Lu₂O₇TaY (Cmcm, No. 63), Hf(Lu), 1 in every 8 substituted
functional: CAM-B3LYP
remark: doubtful
theoretical widest gap near the Fermi level: 4.449 eV

Cd₃Mg₂Te₅ (Cm, No. 8), V(Mg)⁰ (site 2 of 2), 30-atom simulation cell
functional: r²SCAN+rVV10
theoretical widest gap near the Fermi level: 1.729 eV
theoretical gap between filled and empty levels: 0.000 eV
experimental value: Cd0.6Mg0.4Te (alloy, F-43m): band gap = 2.35 eV (film, 5 K)